When MnScNaCl6 in P312 is calculated with revPBE0, the theoretical E_gap is 5.48 eV.

When SnSc2S in R-3m is calculated with HSE06 hybrid DFT (remark: doubtful: it includes the strain energy of another functional's geometry), the heat of formation is -1.31 eV atom⁻¹.

When Ti2SrBaN4 in I-4 is calculated with optB88-vdW, the mixing enthalpy with respect to I-42d BaTiN2 and I-42d SrTiN2 is 15.53 meV per atom.

We ran DFT (PBEsol) on In3Al2P4Sb in Imm2 (remark: doubtful) and found that its hole eff. mass (directional harmonic avg.) is 0.356 m₀.

We ran PBEsol+SOC on MnRb2I4 in I4/mmm and found that its maximum site-projected spin moment is 4.282 Bohr magnetons and its magnitude of the largest atomic orbital magnetic moment is 0.029 Bohr magnetons.

When AlGa2ScN4 in R-3m is calculated with HSE06+BSE, the ground-state direct-exciton binding energy is 0.285 eV, the energy of the lowest optically active exciton is 3.155 eV and the 589 nm refractive index with excitonic contributions included is 2.709.

When chromium monogermanide in P213 (+0.5% biaxial strain in the (001) plane) is calculated with rev-vdW-DF2, the net spin moment is 0.48 Bohr magnetons per atom.

We ran r2SCAN meta-GGA on Al3RuNb2 in P63/mmc and found that its ρ_ph(300 K) in the ab plane is 53.35 uOhm cm, its phonon contribution to the c-axis resistivity at 300 K is 37.27 uOhm cm, its dimensionless electron–phonon coupling λ_el-ph is 0.461 and its conduction-electron mean free path at 300 K is 3.586 nm.

We ran GLLB-SC on Mg4PbSe5 in Imm2 (remark: doubtful) and found that its hole eff. mass (directional harmonic avg.) is 2.490 m₀.

When AlLi3Ba2 in Cm (on the lattice of Ba2Zn3Al) is calculated with DFT (PBEsol), the nearest-neighbor distance averaged over all atoms is 2.871 Å and the mean distance between the Li site and its first-shell neighbors is 2.774 Å.

We ran TM on Ti2NbHfC4 in Cmmm and found that its electronic density of states near the Fermi level (within about 0.2 eV) is 0.243 states/eV per atom.

We ran SevenNet-l3i5 (machine-learned potential) on BiMgBaH in P4/nmm (remark: without LO-TO splitting) and found that its highest phonon wavenumber at q = 0 (without LO–TO splitting) is 773 cm⁻¹.

When β-Sn in I41/amd (-1% uniaxial strain along [001]) is calculated with PET-MAD-S 1.6 (machine-learned potential) (remark: without LO-TO splitting), the highest phonon wavenumber at q = 0 (without LO–TO splitting) is 116 cm⁻¹. As measured, unstrained Sn (beta-Sn, body-centred tetragonal, I41/amd) has a highest zone-centre phonon of 125.1 cm⁻¹ (300 K, Raman scattering).

When FeMnB2 in Amm2 (+4.5% biaxial strain in the (001) plane) is calculated with r2SCAN meta-GGA, the cell length a is 3.060 Å, the b-axis length is 3.095 Å, the c-axis length is 7.520 Å, the crystal density is 6.174 g/cm³, the nearest-neighbor distance averaged over all atoms is 1.992 Å and the minimum first-shell coordination distance d_min of Fe is 2.173 Å.

When dititanium monoxide in Cmcm is calculated with vdW-DF-cx (remark: doubtful: it includes the strain energy of another functional's geometry), the heat of formation is -1.98 eV atom⁻¹.

We ran DFT (PBEsol) on Na2CsP in Pmmn and found that its CBM effective mass is 0.12 m₀.

When GeSi3 in R3m (-0.8% biaxial strain in the (0001) plane) is calculated with PET-OMAD-S (machine-learned potential), the V/N is 20.4 Å³ per atom.

When RuPtGa2 in P4/mmm is calculated with r2SCAN+rVV10, the V/N is 13.9 Å³ per atom.

We ran DFT (PBEsol) on Al5GaN6 in P31m and found that its V/N is 10.6 Å³ per atom.

We ran r2SCAN meta-GGA on GaInNa2S4 in I-4 and found that its theoretical E_gap is 2.84 eV.

When Al3BNP3 in Cm (at 6 GPa) is calculated with HSE06 hybrid DFT, the cell length a is 11.53 Å, the b-axis length is 3.431 Å, the c-axis length is 6.051 Å, the crystal density is 2.789 g/cm³, the nearest-neighbor distance averaged over all atoms is 1.952 Å and the minimum first-shell coordination distance d_min of B is 1.594 Å.

We ran HSE06 hybrid DFT on Sr4Br3Cl5 in Pm (+5.4% shear strain between [100] and [010]) and found that its theoretical min. direct gap is 6.172 eV.

We ran PET-MAD-S 1.6 (machine-learned potential) on Hf2N2Te in Immm and found that its heat of formation is -1.68 eV atom⁻¹.

When SnCa6O8 in Fm-3m is calculated with r2SCAN+D3(BJ), the heat of formation is -3.08 eV atom⁻¹.

When ZrSeTe in C2/m is calculated with rVV10, the V/N is 29.0 Å³ per atom.

We ran revTPSS on Hf2PtAu in Cmmm (remark: doubtful: it includes the strain energy of another functional's geometry) and found that its heat of formation is -0.68 eV atom⁻¹.

We ran vdW-DF-C09 on ZnAgAu2 in C2/m and found that its theoretical E_gap is 0.00 eV.

We ran PET-MAD-S 1.6 (machine-learned potential) on CuNa5O2Te in P4/mmm (remark: without LO-TO splitting) and found that its highest phonon wavenumber at q = 0 (without LO–TO splitting) is 633 cm⁻¹.

We ran PET-MAD-S 1.6 (machine-learned potential) on In2AlN3 in P3m1 (-2% biaxial strain in the (0001) plane) and found that its E_strained − E_unstrained is 11.50 meV per atom and its average in-plane normal stress (+ tensile, − compressive) is -6.898 GPa.

When Sc2GeSe4 in R-3m is calculated with r2SCAN+D3(BJ), the cell length a is 3.699 Å, the c-axis length is 45.26 Å, the crystal density is 4.445 g/cm³ and the nearest-neighbor distance averaged over all atoms is 2.566 Å.

We ran r2SCAN+SOC on Pd3W in I4/mmm and found that its electronic density of states near the Fermi level (within about 0.2 eV) is 0.609 states/eV per atom and its mean carrier speed at the Fermi energy is 4.006 10⁵ m/s.

We ran LAK on AlPd in R-3m and found that its V/N is 14.8 Å³ per atom.